Formula; Symmetry; System; Method; Remark; Result; measured
cubic La2RuSbO6; Fm-3m, No. 225; -; r2SCAN; -; volume 13.3 Å³ per atom; -
orthorhombic NaCdHBr2; Pmmm, No. 47; -; PBEsol; -; lowest optical phonon at the zone centre (negative if imaginary) 49.95 cm⁻¹; -
tetragonal LiGd5Te8; I-4, No. 82; -; PBE+U; -; volume 29.7 Å³ per atom; -
Al3B3N5P; Cm; -; PET-MAD-S 1.6 (machine-learned potential); -; formation energy -0.85 eV per atom; -
cubic RuO4; P-43n, No. 218; +2.4% biaxial strain in the (111) plane, other dimensions held; PET-MAD-S 1.6+D3(BJ) (machine-learned potential); -; "energy relative to the unstrained cell 1.360 meV/atom; mean in-plane stress, positive in tension 0.558 GPa"; -
TiGeO4; Pmmm; +2% uniaxial strain along [100], other dimensions held; PBE; -; mean electron effective mass 0.40 electron masses; -
hexagonal ordered Hf0.5Zr0.5N; P-6m2, No. 187; +3.6% uniaxial strain along [0001]; PBE; -; "lattice constant a 3.151 Å; lattice constant c 5.667 Å; density 10.14 g/cm³; mean distance to the nearest neighbour 2.297 Å; shortest distance from N to its first shell of neighbours 2.289 Å; longest distance from N to its first shell of neighbours 2.324 Å"; -
cubic LiRhAl2; Fm-3m, No. 225; -; r2SCAN; -; "elastic constant C44 106.8 GPa; Poisson's ratio (Hill average) 0.283; longitudinal speed of sound in a polycrystal 6.564 km/s; transverse speed of sound in a polycrystal 3.610 km/s; elastic Debye temperature 503.7 K"; -
Lu2In2AlGaN6; Pm; -; PW91; -; mean electron effective mass 0.16 electron masses; -
rhombohedral CrCl3; R-3; -; LDA+U; -; net magnetic moment 0.00 μB per atom; saturation moment per atom 0.75 μB (rhombohedral low-temperature phase, in a saturating field, 2 K, magnetization)
rhombohedral Al4C3; -; -; PBEsol; -; static dielectric constant 17.2; -
monoclinic ordered Sn0.5Ge0.5Te0.5Se0.5; Cm, No. 8; -; PBE; -; formation energy -0.24 eV per atom; -
trigonal ordered Mg0.25Cd0.5Zn0.25O; P3m1, No. 156; -; revPBE; -; formation energy -1.44 eV per atom; -
trigonal Lu2ScIn9; P-3m1, No. 164; -0.8% biaxial strain in the (11-20) plane; PBE; -; strain normal to the (11-20) plane 0.650 %; -
AsTe; Fm-3m; +1% biaxial strain in the (111) plane; PBE; doubtful; "density of states within about 0.2 eV of the Fermi level 0.577 states/eV per atom; mean Fermi velocity 14.16 10⁵ m/s"; -
tetragonal CrZrN2; P4/mmm, No. 123; -; r2SCAN; -; theoretical band gap 0.00 eV; -
hexagonal TlNa2; P6/mmm, No. 191; -; r2SCAN; -; volume 27.0 Å³ per atom; TlNa2 (C2221): volume 30.14 Å³/atom (diffraction)
rhombohedral Ta2Nb2WGe5; R-3m, No. 166; -; PBEsol; -; volume 17.3 Å³ per atom; -
orthorhombic CaNiBO4; Ccc2, No. 37; -; PBE+U; -; "lattice constant a 8.523 Å; lattice constant b 15.46 Å; lattice constant c 5.814 Å"; -
Ta2Nb3C5; Immm; -; r2SCAN; -; volume 11.2 Å³ per atom; -
monoclinic ZrSi3O8; C2/m, No. 12; -; LDA; -; hole mass (harmonic mean over directions) 1.575 m_e; -
trigonal CrTi4NbN6; P-3m1, No. 164; +1% uniaxial strain along [0001]; PBEsol; -; "lattice constant a 2.979 Å; lattice constant c 14.66 Å; density 6.195 g/cm³; mean distance to the nearest neighbour 2.096 Å; shortest distance from Cr to its first shell of neighbours 2.052 Å; longest distance from Cr to its first shell of neighbours 2.052 Å"; -
Ag; -; -; GFN1-xTB (tight binding); -; volume 18.9 Å³ per atom; volume 17.06 Å³/atom (diffraction)
rhombohedral PbCdSSe; R3m, No. 160; at 4 GPa; PET-OMat-S (machine-learned potential); -; lowest optical phonon at the zone centre (negative if imaginary) 68.82 cm⁻¹; -